Computed values

crystal; symmetry; functional; cell volume per atom [Å^3/atom]; experimental value
cubic Cs2UHfTe6; No. 225; r2SCAN+rVV10; 38; -
tetragonal SrCrSiS4; No. 82; r2SCAN+rVV10; 22; -
monoclinic CuCrO(AsO4); No. 15; r2SCAN meta-GGA; 11; -
tetragonal BaMgGe; No. 129; r2SCAN+rVV10; 28; volume 28.42 Å³/atom (diffraction)
LiAl2Br6Cl; P21; r2SCAN+rVV10; 33; -
trigonal CdAlCl4; No. 147; r2SCAN+rVV10; 27; -
Cs3V2Cl9; P-3m1; r2SCAN+rVV10; 27; -
rhombohedral MgInGaTe4; No. 160; r2SCAN meta-GGA; 33; -
monoclinic CaCrF5; No. 15; r2SCAN+rVV10; 14; volume 14.11 Å³/atom (diffraction)
tetragonal HoPt2Ge2; No. 129; DFT (PBE); 19; -
IrSeI; C2/m; r2SCAN+D4; 26; -
ThRu; Pnma; r2SCAN meta-GGA; 22; -